Simulation summary

[r²SCAN] MgO4Zn3 (Pmm2), +1.6% [100] uniaxial strain: electron effective mass m* = 0.24 m_e
[GFN1-xTB (tight binding)] wurtzite boron phosphide (P63mc), (0001) biaxial strain, ε = -0.5%: orientationally averaged effective hole mass (harmonic average) = 0.297 m_e, energy difference ΔE with respect to the unstrained lattice = 0.810 meV/atom, average in-plane stress (tensile positive) = -2.172 GPa
[r²SCAN] hcp yttrium, P = 2 GPa: mean atomic volume = 32.0 Å³ per atom [measured: Y (P63/mmc) at ambient pressure: volume = 33.01 Å³/atom (diffraction)]
[HSE] BAlN2 (P3m1): calculated minimum direct energy gap = 5.774 eV
[GGA-PBE] CCrNTi (Pmmm), [010], [001] shear strain component = +3%: net magnetic moment μ = 0.00 Bohr magnetons per atom
[SevenNet-0 (machine-learned potential)] MnZn3 (P4/mmm), -0.8% biaxial strain in the (001) plane (remark: doubtful): energy difference ΔE with respect to the unstrained lattice = 0.367 meV/atom, average in-plane stress (tensile positive) = -0.541 GPa
[rev-vdW-DF2] WMo3Te8 (Imm2), -1.5% biaxial strain in the (010) plane, other dimensions held: orientationally averaged effective hole mass (harmonic average) = 0.658 m_e, average in-plane stress (tensile positive) = -2.518 GPa
[GGA-PBEsol] Mo2TaTi (P4/mmm): lowest optical phonon frequency at Γ (imaginary shown as negative) = 121.3 cm⁻¹
[RPBE] In2PAs (P3m1): calculated E_gap = 0.00 eV
[MS2] HgMn2Ni4Si (R-3m): net magnetic moment μ = 1.09 Bohr magnetons per atom
[PBE+D3(BJ)] Ga4SSe2Te (P3m1), (0001) biaxial strain, ε = +1.5%: (0001) out-of-plane strain = -1.083 %
[HSE06@PBE] LiNaNb2O6 (R3), (11-20) biaxial strain, ε = +0.75%: calculated minimum direct energy gap = 5.048 eV
[PBE+D3(BJ)] GaInS2 (R3m): orientationally averaged effective hole mass (harmonic average) = 0.308 m_e, polycrystalline shear modulus in the Voigt-Reuss-Hill approximation = 18.81 GPa, Young's modulus (Voigt–Reuss–Hill average) = 47.20 GPa, C11 = 89.96 GPa, C12 = 25.78 GPa
[PET-OMat-S (machine-learned potential)] fluorite calcium fluoride, +2% [001] uniaxial strain: mean atomic volume = 14.2 Å³ per atom [measured: unstrained CaF2 (Fm-3m): volume = 13.50 Å³/atom (100 K, diffraction)]
[r²SCAN] AlH3 (R-3c), -1% uniaxial strain along [0001]: mean atomic volume = 8.2 Å³ per atom [measured: unstrained AlH3 (Pnnm): volume = 9.52 Å³/atom (293 K, diffraction)]
[GGA-PBE] MnP-type nickel monosilicide (Pnma), (001) biaxial strain, ε = +3%: first-shell Si bond distance (max.) = 2.751 Å, (001) out-of-plane strain = -2.786 %
[GGA-PBE] Na2AlInSi4O12 (C2), -1.2% biaxial strain in the (001) plane: mean atomic volume = 11.0 Å³ per atom
[GGA-PBEsol] zinc blende boron antimonide (remark: without LO-TO splitting): maximum zone-center phonon frequency (no LO-TO splitting) = 587 cm⁻¹
[rSCAN] Au2GeLa2Pb (P3m1): mean atomic volume = 25.5 Å³ per atom
[GGA-PBEsol] PbBi2ZrO6 (Pmm2): calculated minimum direct energy gap = 1.066 eV
[GGA-PBE] GaAlBi2 (P-4m2) (remark: doubtful): C44 = 19.09 GPa, ν (Hill average) = 0.314, longitudinal wave velocity of the polycrystalline aggregate = 3.014 km/s, polycrystalline transverse sound velocity = 1.571 km/s, θD^el = 162.3 K
[GGA-PBE] Ti4GeC3 (P-43m) (remark: doubtful: it includes the strain energy of another functional's geometry): formation energy from the elements = 0.02 eV atom⁻¹
[AM05] cadmium (Cd) (Fm-3m): DOS near EF (about ±0.2 eV) = 0.359 states/eV per atom
[PET-MAD-S 1.6 (machine-learned potential)] lithium zinc nitride (LiZnN) (P42/mmc): mean atomic volume = 9.7 Å³ per atom [measured: LiZnN (F-43m): volume = 9.67 Å³/atom (diffraction)]
[GGA-PBEsol] Ge3MoSi3W2 (I4mm), (001) biaxial strain, ε = +1%: energy difference ΔE with respect to the unstrained lattice = 3.810 meV/atom, average in-plane stress (tensile positive) = 4.495 GPa
[revTPSS] H12O4P6Pd (C2/m): DOS near EF (about ±0.4 eV) = 0.131 states/eV per atom
[GGA-PBEsol] BaNbS3 (P63/mmc): DOS near EF (about ±0.2 eV) = 0.332 states/eV per atom, polycrystalline shear modulus in the Voigt-Reuss-Hill approximation = 15.39 GPa, Young's modulus (Voigt–Reuss–Hill average) = 42.30 GPa, C11 = 89.21 GPa, C12 = 38.21 GPa, C13 = 25.14 GPa
[PBE+D3] InGa3Te4 (P3m1) (remark: doubtful: the gap is so narrow that the bands may be inverted): electron effective mass m* = 0.35 m_e
[r²SCAN] N3VW2 (Amm2), [010], [100] shear strain component = +2.25%: average nearest-neighbor distance = 2.125 Å, distance from nitrogen to the closest atom in its first coordination shell = 2.115 Å, first-shell N bond distance (max.) = 2.190 Å
[PBE+U] Cr2MnO5 (Cmcm): unit cell dimension a = 3.912 Å, b-axis lattice constant = 9.667 Å, c-axis length = 9.607 Å
[r²SCAN] FeHfO6Sr2 (Fm-3m), (001) biaxial strain, ε = -1.6%: mean atomic volume = 11.8 Å³ per atom
[GGA-PBE] rock salt cesium bromide, (001) biaxial strain, ε = -4.5%: lowest optical phonon frequency at Γ (imaginary shown as negative) = 48.25 cm⁻¹